Simulation summary

## rhombohedral Ti4MoN5 (R-3m)
GFN1-xTB (tight binding) results
volume: 9.6 Å³/atom

## monoclinic MgSiO3 (C2/m)
r2SCAN+D3(BJ)-ATM results
volume: 9.9 Å³/atom
measured: MgSiO3 (Pbca): volume = 10.40 Å³/atom (diffraction)

## triclinic FeZn7Ge4O16 (P-1)
PBE+U results
volume: 12.0 Å³/atom

## GeBiSbTe4 (I-4m2)
PET-OMAD-S (machine-learned potential) results
volume: 31.3 Å³/atom

## cubic K2SnBr6, (110) biaxial strain, ε = -0.5%
RPBE results
volume: 36.5 Å³/atom

## trigonal W2C (P-31m), (0001) biaxial strain, ε = -2.25%
DFT-PBEsol results
volume: 12.1 Å³/atom

## tetragonal FeNiB2 (I-4m2), (110) biaxial strain, ε = -4.5%
DFT-PBEsol results
volume: 7.4 Å³/atom

## tetragonal HfTiO4 (I41md), (001) biaxial strain, ε = +0.75%
DFT (LDA) results
volume: 11.2 Å³/atom

## orthorhombic Cu12Sn2SiGe (Fmm2)
DFT-PBE results
volume: 13.7 Å³/atom

## monoclinic InAl5PAs5 (Cm)
MACE-MPA-0 (machine-learned potential) results
volume: 23.7 Å³/atom

## hexagonal HfMoN2 (P-6m2), (0001) biaxial strain, ε = -2%
DFT-r2SCAN results
volume: 10.6 Å³/atom

## WMo3Se4Te4 (P-6m2), -1% biaxial strain in the (0001) plane
rev-vdW-DF2 results
volume: 22.5 Å³/atom